## Zn$_2$Mg$_2$SeTe$_3$ in Cm
r2SCAN results
remark: without LO-TO splitting
maximum zone-center phonon frequency (no LO-TO splitting): 294 cm-1

## PtN2 in Pa-3, +2.4% biaxial strain in the (001) plane
PBEsol results
remark: without LO-TO splitting
maximum zone-center phonon frequency (no LO-TO splitting): 880 cm-1
lab value: unstrained PtN2 (Pa-3): highest zone-centre phonon = 891 cm⁻¹ (Raman)

## ZrNbAs in I4/mmm, -1.6% biaxial strain in the (001) plane
HSE06 results
remark: without LO-TO splitting
maximum zone-center phonon frequency (no LO-TO splitting): 298 cm-1

## NbTiMo4 in Cmmm
PBEsol results
remark: without LO-TO splitting
maximum zone-center phonon frequency (no LO-TO splitting): 271 cm-1

## AlPt$_2$Zr$_2$Sb in I-42d, at the lattice parameters of Zr$_2$Ni$_2$AlSb
r2SCAN results
remark: without LO-TO splitting
maximum zone-center phonon frequency (no LO-TO splitting): 368 cm-1

## Y$_2$LuLaO$_6$ in Pm, uniaxial strain ε = -0.5% along [100]
PBEsol results
remark: without LO-TO splitting
maximum zone-center phonon frequency (no LO-TO splitting): 576 cm-1

## GaAl$_3$N$_2$As$_2$ in Cmm2
PET-OMat-S (machine-learned potential) results
remark: without LO-TO splitting
maximum zone-center phonon frequency (no LO-TO splitting): 514 cm-1

## RuYPO in P4/nmm
SevenNet-l3i5 (machine-learned potential) results
remark: without LO-TO splitting
maximum zone-center phonon frequency (no LO-TO splitting): 471 cm-1